Formula & Space group & Case & measured & Method & Result \\
\hline
orthorhombic SrCaSc$_{2}$O$_{5}$ & Pmc2$_{1}$, orthorhombic & nonmagnetic calculation & - & r²SCAN & calculated least direct gap 3.42 eV \\
monoclinic AlMoO$_{4}$F & C2/c, monoclinic & - & - & HSE & calculated least direct gap 5.51 eV; density 3.50 g/cm³; energy above competing phases 25 meV/atom \\
cubic SiI$_{4}$ & Pa$\bar{3}$, cubic & - & - & HSE & calculated least direct gap 3.87 eV \\
Cu2PtRuO5 & P-1 & - & - & r²SCAN & calculated least direct gap 0.27 eV \\
triclinic Ca$_{2}$MoSe$_{3}$ & P$\bar{1}$, triclinic & - & - & r²SCAN+rVV10 & calculated least direct gap 1.48 eV \\
tetragonal Ca$_{2}$W$_{2}$O$_{7}$ & I4$_{1}$/a, tetragonal & - & - & r²SCAN+U & calculated least direct gap 1.07 eV \\
monoclinic Fe$_{2}$SBr$_{2}$ & C2, monoclinic & - & - & r²SCAN+rVV10 & calculated least direct gap 1.05 eV \\
orthorhombic ordered BaSn$_{0.5}$Ge$_{0.5}$O$_{3}$ & P2$_{1}$2$_{1}$2$_{1}$, orthorhombic & - & - & r²SCAN & calculated least direct gap 3.98 eV \\
rhombohedral LuAl$_{3}$C$_{3}$ & R$\bar{3}$, rhombohedral & - & - & HSE & calculated least direct gap 2.12 eV; density 5.42 g/cm³; energy above competing phases 141 meV/atom \\
zinc-blende CdSe & F$\bar{4}$3m, cubic & - & band gap 1.7 eV (sphalerite, 300 K, direct) & HSE & calculated least direct gap 1.52 eV; calculated band gap with spin-orbit coupling 1.39 eV \\
Hg$_{2}$Os$_{2}$O$_{7}$ pyrochlore & - & - & - & HSE & calculated least direct gap 0.90 eV \\
tetragonal CsMn$_{8}$GaGeSe$_{4}$ & P4/mmm, tetragonal & - & - & HSE & calculated least direct gap 1.09 eV \\
C2OF6 & C2 & - & - & HSE & calculated least direct gap 10.94 eV \\
monoclinic InSiS & P2/m, monoclinic & - & - & r²SCAN+rVV10 & calculated least direct gap 0.53 eV \\
rhombohedral CaFeSn(PO$_{4}$)$_{3}$ & R3c, rhombohedral & - & - & r²SCAN+U & calculated least direct gap 2.90 eV \\
orthorhombic BaZrSe$_{3}$ & Pnma, orthorhombic & - & - & r²SCANh & calculated least direct gap 1.48 eV; calculated band gap with spin-orbit coupling 1.32 eV; density 5.44 g/cm³; energy above competing phases 26 meV/atom \\
Sr3Zr2O7 & I4/mmm & - & - & HSE & calculated least direct gap 5.03 eV \\
monoclinic MgFe$_{4}$V$_{2}$O$_{12}$ & Cm, monoclinic & - & - & r²SCAN+U & calculated least direct gap 2.25 eV \\
Cd2NiO2(OH)2 & R-3m & - & - & HSE & calculated least direct gap 2.34 eV \\
cubic Zn$_{2}$Co$_{3}$IrS$_{8}$ & P$\bar{4}$3m, cubic & - & - & HSE & calculated least direct gap 1.82 eV; calculated band gap with spin-orbit coupling 1.58 eV \\
elpasolite K$_{2}$NaAlH$_{6}$ & - & - & - & HSE & calculated least direct gap 3.93 eV \\
orthorhombic Fe$_{2}$O$_{3}$ & Cmc2$_{1}$, orthorhombic & - & Fe2O3 (corundum, R-3c): smallest direct gap 2.58 eV (photoelectrochemical spectral response); Fe2O3 (hexagonal, R-3c): density 5.24 g/cm³ & HSE & calculated least direct gap 4.29 eV; density 3.34 g/cm³ \\
orthorhombic YFeO$_{3}$ & - & - & band gap 2.6 eV (n-type), density 5.667 g/cm³ (perovskite, from unit-cell volume) & HSE & calculated least direct gap 3.65 eV; density 5.72 g/cm³; energy above competing phases 8 meV/atom \\
LaMnAlO4 & P3 & - & - & r²SCAN+U & calculated least direct gap 2.46 eV \\
cubic KGaTe$_{2}$ & I2$_{1}$3, cubic & - & - & HSE & calculated least direct gap 1.48 eV; calculated band gap with spin-orbit coupling 1.30 eV; density 4.17 g/cm³; energy above competing phases 200 meV/atom \\
triclinic SrRu$_{2}$Te$_{5}$ & P$\bar{1}$, triclinic & - & - & r²SCAN & calculated least direct gap 0.47 eV \\
beta-MgMoO$_{4}$ & C2/m, monoclinic & - & optical gap 4.97 eV (the energy at which the edge's Urbach tails converge, from 100 to 500 K, by optical absorption, on a single crystal) & HSE & calculated least direct gap 5.24 eV \\
BaKr2F6 & C2/m & - & - & HSE & calculated least direct gap 3.83 eV \\
MgCd2Te3 & Cmc21 & - & - & HSE & calculated least direct gap 2.13 eV; density 5.03 g/cm³; energy above competing phases 4 meV/atom \\
orthorhombic K$_{2}$SnTe$_{3}$ & Cmce, orthorhombic & - & - & r²SCAN & calculated least direct gap 1.27 eV \\
monoclinic Au$_{3}$F$_{8}$ & P2$_{1}$/c, monoclinic & - & - & HSE & calculated least direct gap 2.99 eV \\
Cu2MnTiO6 & P2/m & - & - & r²SCAN+U & calculated least direct gap 0.80 eV \\